{"formula": "L12 LaPb3", "sg": "Pm-3m", "lab value": "a = 4.941 Å (diffraction)", "xc": "DFT (PBE)", "lattice constant a [Å]": 4.980, "density [g/cm³]": 10.22, "mean distance to the nearest neighbour [Å]": 3.521, "shortest distance between two atoms [Å]": 3.521}
{"formula": "monoclinic InGa₄P₄Sb", "sg": "Cm, monoclinic", "xc": "DFT (PBE)", "lattice constant a [Å]": 7.028, "lattice constant b [Å]": 4.058, "lattice constant c [Å]": 16.77}
{"formula": "trigonal selenium", "case": "substitutional Bi (Bi_Se), 1 of 27 replaced", "xc": "DFT (PBEsol)", "remark": "doubtful: the k-mesh, or the interpolation on it, may be too coarse", "lattice constant a [Å]": 4.107, "lattice constant c [Å]": 5.169, "mean distance from the doped site to its 2 nearest neighbours [Å]": 2.747, "change in volume per atom [%]": 1.419}
{"formula": "rhombohedral CdZnS₂", "sg": "R3m, rhombohedral", "xc": "DFT (PBE)", "lattice constant a [Å]": 4.009, "lattice constant c [Å]": 19.86, "density [g/cm³]": 4.359, "mean distance to the nearest neighbour [Å]": 2.409, "shortest distance between two atoms [Å]": 2.345}
{"formula": "Sr2PbSnO6", "sg": "C2/m", "xc": "DFT (PBE)", "lattice constant a [Å]": 10.21, "lattice constant b [Å]": 5.901, "lattice constant c [Å]": 5.951, "density [g/cm³]": 6.775, "mean distance to the nearest neighbour [Å]": 2.187, "β of the conventional cell [°]": 125.2}
{"formula": "hexagonal Re₂C", "sg": "P6₃/mmc, hexagonal", "case": "substitutional Ag impurity at the Re site (Ag_Re), 1 of 16 replaced", "xc": "DFT (PBEsol)", "lattice constant a [Å]": 2.845, "lattice constant c [Å]": 9.880, "mean distance from the doped site to its 3 nearest neighbours [Å]": 2.292, "change in volume per atom [%]": 0.912}
{"formula": "monoclinic SnGeSb₂Te₅", "sg": "Cm, monoclinic", "lab value": "SnGeSb2Te5 (trigonal, P-3m1): density 6.46 g/cm³ (X-ray density)", "xc": "r2SCAN meta-GGA", "lattice constant a [Å]": 13.72, "lattice constant b [Å]": 6.178, "lattice constant c [Å]": 9.706, "density [g/cm³]": 6.023, "mean distance to the nearest neighbour [Å]": 2.879, "β of the conventional cell [°]": 134.0}
{"formula": "Ga5AlN3P3", "sg": "P3m1", "xc": "r2SCAN meta-GGA", "lattice constant a [Å]": 3.504, "lattice constant c [Å]": 17.34}
{"formula": "rhombohedral ZrNbCN", "sg": "R3m, rhombohedral", "xc": "DFT (PBEsol)", "lattice constant a [Å]": 3.186, "lattice constant c [Å]": 15.67}
{"formula": "defect chalcopyrite cadmium thioaluminate", "case": "substitutional Si impurity at the Al site (Si_Al) (site 1 of 2), 25% Si doping", "xc": "DFT (PBEsol)", "lattice constant a [Å]": 5.885, "lattice constant c [Å]": 9.104, "mean distance from the doped site to its 4 nearest neighbours [Å]": 2.143, "change in volume per atom [%]": 1.576}
{"formula": "monoclinic Ge₃Si₃N₈", "sg": "Pm, monoclinic", "case": "substitutional Ga impurity at the Ge site (Ga_Ge) (site 2 of 3), 1 of 6 replaced", "xc": "DFT (PBEsol)", "lattice constant a [Å]": 7.848, "lattice constant b [Å]": 2.998, "lattice constant c [Å]": 7.907, "mean distance from the doped site to its 4 nearest neighbours [Å]": 1.852, "change in volume per atom [%]": 0.887}
{"formula": "orthorhombic hafnium titanate (HfTiO₄)", "sg": "Pmn2₁, orthorhombic", "lab value": "HfTiO4 (Pbcn): density 7.21 g/cm³", "xc": "DFT (PBEsol)", "lattice constant a [Å]": 3.882, "lattice constant b [Å]": 6.208, "lattice constant c [Å]": 9.223, "density [g/cm³]": 4.338, "mean distance to the nearest neighbour [Å]": 1.883, "shortest distance between two atoms [Å]": 1.790}
{"formula": "hexagonal TaSiC₂", "sg": "P6₃mc, hexagonal", "case": "substitutional B impurity at the Si site (B_Si), 1 of 8 replaced", "xc": "DFT (PBE)", "lattice constant a [Å]": 3.218, "lattice constant c [Å]": 10.91, "mean distance from the doped site to its 4 nearest neighbours [Å]": 1.791, "change in volume per atom [%]": -1.960}
{"formula": "TiNbRu4Al2", "sg": "P4/mmm", "case": "Zn substituting for Al (site 1 of 2), 1 in 8", "xc": "r2SCAN meta-GGA", "lattice constant a [Å]": 4.319, "lattice constant c [Å]": 6.102, "mean distance from the doped site to its 8 nearest neighbours [Å]": 2.655, "change in volume per atom [%]": 0.005}
{"formula": "trigonal InGa₃As₄", "sg": "P3m1, trigonal", "case": "substitutional P impurity at the As site (P_As) (site 7 of 8), 1 of 24 replaced", "xc": "r2SCAN meta-GGA", "lattice constant a [Å]": 4.063, "lattice constant c [Å]": 26.91, "mean distance from the doped site to its 4 nearest neighbours [Å]": 2.410, "change in volume per atom [%]": -0.503}
{"formula": "tetragonal BaMg₂Pb₂", "sg": "P4/nmm, tetragonal", "lab value": "a = 5, c = 12.11 Å (diffraction), density 6.5 g/cm³ (CaBe2Ge2 type, measured density)", "xc": "DFT (PBEsol)", "lattice constant a [Å]": 4.934, "lattice constant c [Å]": 12.22, "density [g/cm³]": 6.699, "mean distance to the nearest neighbour [Å]": 3.065, "shortest distance between two atoms [Å]": 2.817}
{"formula": "HfZrTi2O8", "sg": "Cm", "case": "Pd substituting for Ti (6-fold site), 16.7% Pd", "xc": "r2SCAN meta-GGA", "lattice constant a [Å]": 12.70, "lattice constant b [Å]": 3.887, "lattice constant c [Å]": 6.778, "mean distance from the doped site to its 6 nearest neighbours [Å]": 2.008, "change in volume per atom [%]": 0.561}
{"formula": "tetragonal CoPd₂Ni₂", "sg": "I4mm, tetragonal", "xc": "DFT (PBEsol)", "lattice constant a [Å]": 2.622, "lattice constant c [Å]": 17.76, "density [g/cm³]": 10.58, "mean distance to the nearest neighbour [Å]": 2.523, "shortest distance between two atoms [Å]": 2.408}
{"formula": "alpha-Na₂MgPb", "lab value": "a = 5.11 Å (single crystal, 293 K, single-crystal X-ray diffraction)", "xc": "r2SCAN meta-GGA", "lattice constant a [Å]": 5.086, "lattice constant c [Å]": 10.10}
{"formula": "zincblende gallium bismuthide", "xc": "DFT (PBEsol)", "lattice constant a [Å]": 6.332}
{"formula": "trigonal Ga₂AlSb₃", "sg": "P3m1, trigonal", "case": "substitutional Zn impurity at the Ga site (Zn_Ga) (site 1 of 2), 25% Zn doping", "xc": "DFT (PBE)", "lattice constant a [Å]": 4.393, "lattice constant c [Å]": 10.71, "mean distance from the doped site to its 4 nearest neighbours [Å]": 2.664, "change in volume per atom [%]": -0.893}
{"formula": "monoclinic Ti₂Cl₃Br₃", "sg": "Cm, monoclinic", "xc": "PBE+D3(BJ)", "lattice constant a [Å]": 6.070, "lattice constant b [Å]": 10.66, "lattice constant c [Å]": 6.507, "density [g/cm³]": 3.690, "mean distance to the nearest neighbour [Å]": 2.446, "β of the conventional cell [°]": 109.2}
{"formula": "Ta5NbN3", "sg": "Cm", "case": "O substituting for N (site 2 of 2), 1 in 9", "xc": "DFT (PBE)", "lattice constant a [Å]": 5.303, "lattice constant b [Å]": 9.215, "lattice constant c [Å]": 4.982, "mean distance from the doped site to its 6 nearest neighbours [Å]": 2.183, "change in volume per atom [%]": 0.201}
{"formula": "Ru3IrO8", "sg": "Cmmm", "case": "V substituting for Ru (site 2 of 2), 1 in 6", "xc": "DFT (PBE)", "lattice constant a [Å]": 6.421, "lattice constant b [Å]": 6.409, "lattice constant c [Å]": 6.211, "mean distance from the doped site to its 6 nearest neighbours [Å]": 1.927, "change in volume per atom [%]": -0.659}